[PBE0@PBE] HfZrGe2O8 (I-4m2), -1.5% biaxial strain in the (001) plane: calculated direct gap E_g,dir = 7.029 eV
[HSE06] ordered Mg0.75Zn0.25O (C2/m, No. 12): calculated direct gap E_g,dir = 5.565 eV
[HSE06@PBE] gallium(II) selenide (GaSe), free-standing 2D crystal: calculated direct gap E_g,dir = 3.093 eV
[HSE06] matlockite (PbFCl), -0.75% equibiaxial strain in (001): calculated direct gap E_g,dir = 4.648 eV [measured: unstrained PbFCl (P4/nmm): band gap 5.2 eV (single crystal, reflection spectroscopy)]
[HSE06@PBE] cubic SrHfO3 (Pm-3m): calculated direct gap E_g,dir = 5.854 eV [measured: SrHfO3 (Pnma): band gap 6.1 eV (film, spectroscopic ellipsometry)]
[HSE06@PBE] B6N5P (Cm, No. 8), +1% equibiaxial strain in (010): calculated direct gap E_g,dir = 3.013 eV
[PBE] ordered Ge0.25Si0.75C (P3m1, No. 156), -0.75% equibiaxial strain in (0001): calculated direct gap E_g,dir = 3.307 eV
[HSE06@PBE] wurtzite aluminum arsenide (P63mc, No. 186): calculated direct gap E_g,dir = 2.378 eV [measured: AlAs (phase not stated): smallest direct gap 3.13 eV (4 K)]